Simulation summary

Formula & Space group & System & experimental value & Method & Remark & Result \\
\hline
LuNiGe & Pnma & - & - & PBE & - & lattice parameter along the a axis 6.743 Å; lattice parameter b 4.176 Å; cell length c 7.198 Å \\
GeO & Cmce, No. 64 & - & - & LDA & - & directional harmonic mean hole mass ⟨1/m_h*⟩⁻¹ 1.012 m₀ \\
Sc5InN6 & C2/m & +1.6% biaxial strain in the (001) plane & - & PET-OMAD-S (machine-learned potential) & - & atomic volume 11.6 A^3/atom \\
ZnPbSTe & R3m, No. 160 & - & - & LDA & doubtful: it relaxed to a cell whose proportions differ from the given one's by over 8% & atomic volume 23.6 A^3/atom \\
Ba2LaSbO6 & R-3 & -2% biaxial strain in the (0001) plane & - & PBE & doubtful & electron effective mass 0.64 m₀ \\
Cd3Y2In3 & P-6m2, No. 187 & - & - & LDA & doubtful: it includes the strain energy of another functional's geometry & E_form -0.12 eV/atom \\
laffittite (AgHgAsS3) & - & -1% equibiaxial strain in (001) & AgHgAsS3 (Cc): a = 6.643, c = 7.732 Å (X-ray diffraction, on the paper's own axes); unstrained AgHgAsS3 (laffittite, Cc): density 6.15 g/cm³ (calculated from lattice parameters, X-ray) & PBE & - & lattice parameter along the a axis 6.717 Å; lattice parameter b 11.40 Å; cell length c 7.942 Å; ρ 5.678 g/cc; mean NN distance 2.366 Å; minimum first-shell coordination distance d_min of As 2.277 Å \\
trigonal K2GeF6 & - & +1.5% uniaxial deformation along [0001] & - & LDA & - & electron effective mass 0.66 m₀ \\
In2GeSiO7 & Cm, No. 8 & - & - & r2SCAN & - & electron effective mass 0.31 m₀ \\
GeZrO4 & Cmmm & - & - & r2SCAN & - & calculated bandgap energy 1.95 eV \\
CuSn4 & I4/mmm, No. 139 & lattice fixed to that of CuIn4 & - & PBEsol & - & calculated bandgap energy 0.00 eV \\
ordered Si0.25Ge0.75O2 & C2, No. 5 & - & - & PBE & - & atomic volume 15.4 A^3/atom \\
Sn2CGe & Cm, No. 8 & - & - & PBE & - & ρ 5.949 g/cc; mean NN distance 2.370 Å; lattice parameter along the a axis 13.05 Å; lattice parameter b 3.952 Å; cell length c 11.47 Å; interaxial angle β in the conventional cell 114.2 deg \\
Ag2TaNbO6 & R-3, No. 148 & - & - & PBEsol & without LO-TO splitting & highest phonon wavenumber at q = 0 (without LO–TO splitting) 882 cm⁻¹ \\
CrHf4NbN6 & P-3m1, No. 164 & - & - & LAK & - & calculated bandgap energy 0.00 eV \\
MgGeO2 & P4/nmm, No. 129 & lattice fixed to that of MgSnO2 & - & rev-vdW-DF2 & - & mean NN distance 2.078 Å; ⟨d_NN⟩ (Ge site, 4-fold coordination) 2.178 Å \\
2H-CuInO2 & - & +3% uniaxial deformation along [0001] & unstrained CuInO2 (R-3m): volume 13.60 Å³/atom (diffraction) & PBE & - & atomic volume 14.6 A^3/atom \\
B2 RuAl & - & +1.6% uniaxial deformation along [001] & unstrained RuAl (Pm-3m): volume 13.39 Å³/atom (diffraction) & revPBE & - & atomic volume 13.9 A^3/atom \\
CaCu2S2 & I4/mmm & - & - & AM05 & - & E_form -0.82 eV/atom \\
Sn2Ge2SSe3 & Pm & +3% biaxial strain in the (001) plane & - & r²SCAN+rVV10 & doubtful & electron effective mass 0.39 m₀ \\
RuSe2 & Pnnm, No. 58 & lattice fixed to that of FeSe2 & - & PBEsol & - & lowest q = 0 optical phonon frequency ν_opt (minus sign if imaginary) 127.1 cm⁻¹ \\
MgAl3 & Cmmm, No. 65 & +3% equibiaxial strain in (001) & - & PBE & - & atomic volume 18.3 A^3/atom \\
ordered In0.8Al0.2As & Cm, No. 8 & - & - & WC & - & calculated bandgap energy 0.00 eV \\
Au3Ag4In5 & P3m1, No. 156 & -1% equibiaxial strain in (0001) & - & PBE+D3(BJ) & - & density of electronic states g(E) within roughly 0.4 eV on either side of the Fermi level 0.333 states/eV per atom; strain energy E_s 1.735 meV/atom; mean in-plane stress (negative in compression) -1.348 GPa \\